First-principles data

LaN2 (space group Fm-3m, #225) / HSE06 (remark: doubtful: the cell is unstable against strain in DFT) / elastic tensor component C11: -193.7 GPa / elastic tensor component C12: 254.3 GPa / elastic tensor component C44: 43.11 GPa
FeRh4Zn2Sn (space group P4/mmm) / PBEsol / average DOS within approximately ±0.2 eV of the Fermi level: 0.237 states/eV per atom / spin polarization near the Fermi level: -15.47 % / maximum local spin moment: 3.201 Bohr magnetons / magnetocrystalline anisotropy energy (positive for an easy axis): -0.072 meV per atom / magnetocrystalline anisotropy energy per unit volume (positive values favor an easy axis): -0.826 MJ/m³ / orbital magnetic moment of the most magnetic element: 0.065 Bohr magnetons
NaLiPb2Cl6 (space group R3, #146) / r2SCAN / Voigt–Reuss–Hill shear modulus: 8.33 GPa / Young's modulus (Voigt–Reuss–Hill average): 22.17 GPa / elastic tensor component C11: 35.18 GPa / elastic tensor component C12: 21.69 GPa / elastic tensor component C13: 15.53 GPa
Ti3S5Se (space group P3m1) / r2SCAN+D3(BJ) / volume: 19.5 A^3/atom
Zr2TiVS8 (space group P-3m1, #164), at 2 gigapascals / r2SCANh / maximum local spin moment: 1.282 Bohr magnetons
Xe (space group Fm-3m) / LDA / calculated smallest direct gap: 5.843 eV [measured: Xe (solid, Fm-3m): band gap = 9.3 eV (55 K)]
Ni3Fe (space group Pmmm, #47) / r2SCAN-L / net magnetization: 1.17 Bohr magnetons per atom [measured: Ni3Fe (Cu3Au type, Pm-3m): saturation moment per atom = 1.2 μB (0 K, ordered state)]
Co2Pt2Cu3 (space group C2/m, #12), biaxial ε∥ = -0.75%, (001) plane / HSE03 / calculated Eg: 0.00 eV
MoIrCo6 (space group P4/mmm, #123) / PBEsol / volume: 11.2 A^3/atom
K2TeBrCl5 (space group I4mm, #107), uniaxial [100] strain of +2.4%, laterally clamped / evGW0@r2SCAN / calculated Eg: 4.19 eV
NaLi2AcP2 (space group P-3m1) / PET-OMat-S (machine-learned potential) / elastic tensor component C44: 43.94 GPa / VRH Poisson's ratio: 0.176 / longitudinal wave velocity of the polycrystalline aggregate: 4.780 km s⁻¹ / vt (polycrystal): 2.998 km s⁻¹ / θD from the mean sound velocity: 360.0 K
RbYIn2Cl6 (space group R3, #146) / DD-r2SCANH / calculated smallest direct gap: 6.026 eV
Hf2PtS2Se4 (space group Cm), -2% uniaxial strain along [001] / HSE06+D3(BJ) / calculated Eg: 1.45 eV
FeCoMn4 (space group P2_1/m, #11) / r2SCAN (remark: doubtful) / mean distance d_avg of the 12 nearest atoms from the Mn site: 2.657 Å
Tl2CrFCl3 (space group Immm, #71) / r2SCAN+rVV10 / net magnetization: 0.57 Bohr magnetons per atom
C52H32N6 (space group P-1, #2) / vdW-DF3-opt1 (remark: doubtful: the cell isn't fully relaxed) / volume: 9.8 A^3/atom [measured: volume = 10.63 Å³/atom (295 K, diffraction)]
half-Heusler TiPtGe (space group F-43m, #216) / LDA / volume: 17.0 A^3/atom
AgAlSe2O8 (space group C2/m, #12) / SevenNet-0+D3(BJ) (machine-learned potential) / E_form: -1.11 eV atom⁻¹
Mn3SiTe4 (space group I-42m) / PET-OMat-S (machine-learned potential) (remark: not the ground state) / B0: 32 GPa
LaOs2Hg2C (space group P4/mmm), on the lattice of LaOs2Zn2C / HSE06 / average DOS within approximately ±0.2 eV of the Fermi level: 0.358 states/eV per atom
RaMgBiH (space group P3m1) / PET-MAD-S 1.6 (machine-learned potential) / E_form: -0.71 eV atom⁻¹
lead(II) carbonate (space group R32, #155) / HSE06+BSE / exciton binding energy (lowest direct state): 0.685 eV / EX (lowest bright state): 4.200 eV / refractive index at 589 nm including excitonic effects: 2.156 [measured: PbCO3 (cerussite, Pnma): refractive index = 2.08 (at 589 nm)]
Sc2Ti2O7 (space group Fd-3m, #227), at 16 gigapascals / PBEsol / volume: 9.9 A^3/atom
B3 titanium(III) nitride / LDA / average DOS within approximately ±0.4 eV of the Fermi level: 0.483 states/eV per atom